## tetragonal calcium titanium oxide perovskite, -2% isotropic strain within the (001) plane
rigid-ion Morse (force field) results
cell volume per atom: 11.0 A^3/atom
observed: unstrained CaTiO3 (I4/mcm): volume 11.76 Å³/atom (298 K, diffraction)

## Mg2NiCd2Zn [F222], +2% uniaxial strain along [100]
SCAN results
density of electronic states g(E) within roughly 0.4 eV on either side of the Fermi level: 0.285 states/eV per atom

## cubic tungstic oxide
PBEsol results
Poisson's ratio (Voigt–Reuss–Hill average): 0.276
polycrystalline longitudinal elastic wave velocity v_l: 7.806 km s⁻¹
transverse elastic wave velocity in the polycrystal: 4.342 km s⁻¹
elastic-constant Debye temperature T_D: 600.1 K
observed: WO3 (phase not stated): Debye temperature 380 K (1 to 55 K, calorimetric, heat capacity)

## Sc2YN3 [P4/mmm, tetragonal], +0.75% isotropic strain within the (100) plane
PET-MAD-S 1.6 (machine-learned potential) results
energy relative to the unstrained structure: 1.701 meV atom⁻¹
average in-plane stress (σ_xx + σ_yy)/2 (tensile > 0): 2.886 GPa